Calculations on SrZn2N2 in P-3m1 with r²SCANh yield a calculated bandgap of 1.60 eV. In experiments on it, the band gap is 1.6 eV (powder).

Calculations on NaBa2ReH6 in Fm-3m with DFT-HSE06 yield a calculated bandgap of 1.96 eV.

With DFT-HSE06, we obtain for Li3BaAgS3 in Pmm2 a calculated bandgap of 2.64 eV.

With DD-r²SCANH with spin-orbit coupling, we obtain for Rb5Lu(O2)4 in I222 a calculated bandgap of 5.61 eV.

Calculations on alpha-hafnium nitride iodide with DFT-HSE06 yield a calculated bandgap of 2.63 eV.

Calculations on Pb2TiSiO6 in Pmn21 with DFT-r2SCAN yield a calculated bandgap of 3.77 eV.

Calculations on BaMgZn4P4 in P-3m1 with DFT-r2SCAN yield a calculated bandgap of 0.54 eV.

With DFT-HSE06, we obtain for Ca2Ti3O8 in C2/m a calculated bandgap of 4.42 eV.

Calculations on YCdSbTe in P3m1 with DFT-HSE06 yield a calculated bandgap of 1.11 eV.

Calculations on IrTeBr in P63mc with DFT-HSE06 yield a calculated bandgap of 2.16 eV.

Calculations on ScFe4P2 in P42/mnm with DFT-r2SCAN yield a calculated bandgap of 0.00 eV.

With DFT-r2SCAN, we obtain for LuZr2N2 in Immm a calculated bandgap of 0.00 eV.

Calculations on TlAgTe2 in I-42d with HSE06 with spin-orbit coupling yield a calculated bandgap of 0.00 eV. As measured, TlAgTe2 (phase not stated) has a band gap of 0.6 eV.

With DFT-HSE06, we obtain for LiTaN2 in P-3m1 a calculated bandgap of 2.23 eV.

With DFT-PBE, we obtain for Cs2AgNbSe4 in Fddd a calculated bandgap of 1.53 eV.

With DFT-r2SCAN, we obtain for EuBeCl4 in I41/a a calculated bandgap of 2.21 eV.

Calculations on KNbB2O6 in Pmn21 with DFT-HSE06 yield a calculated bandgap of 4.93 eV.

With DFT-HSE06, we obtain for Mn2TiRuO6 in R3 a calculated bandgap of 1.43 eV.

With DFT-PBE, we obtain for cadmium metaphosphate in I4122 a calculated bandgap of 4.17 eV.

With DFT-HSE06, we obtain for Sr3TaO4(PO4) in R3m a calculated bandgap of 6.39 eV.

Calculations on Sc2Co17 in R-3m with DFT-r2SCAN yield a calculated bandgap of 0.00 eV.

Calculations on HgS in Pnma with DD-RSH-CAM with spin-orbit coupling yield a calculated bandgap of 2.69 eV. In experiments on HgS (red HgS, P3121), the band gap is 2.1 eV.

Calculations on Li2BaAg2S3 in P-4m2 with DFT-HSE06 yield a calculated bandgap of 2.22 eV.

With GW (G₀W₀@r²SCAN), we obtain for CaHfF6 in Fm-3m (start: r²SCAN) a calculated bandgap of 11.92 eV.

Calculations on KYP2O6 in P-31c with DFT-HSE06 yield a calculated bandgap of 6.51 eV.

Calculations on TlAuCl2 in I4/mcm with DFT-HSE06 yield a calculated bandgap of 1.92 eV.

Calculations on cadmium(II) bromide in Pnnm with DFT-HSE06 yield a calculated bandgap of 3.07 eV. Experimentally, CdBr2 (R-3m) has a band gap of 4.47 eV.

With DFT-HSE06, we obtain for Tl2TiBr6 in P21/c a calculated bandgap of 2.29 eV.

With DFT-r2SCAN, we obtain for Rb3Ag2AuP2 in C2/m a calculated bandgap of 1.50 eV.

With DFT-r2SCAN, we obtain for ruthenium monoboride in P-6m2 a calculated bandgap of 0.00 eV.

With DFT-PBE, we obtain for Cr3RhS6 in P-1 a calculated bandgap of 0.58 eV.

Calculations on Fr2HfCl6 in I4/mmm with HSEsol yield a calculated bandgap of 5.63 eV.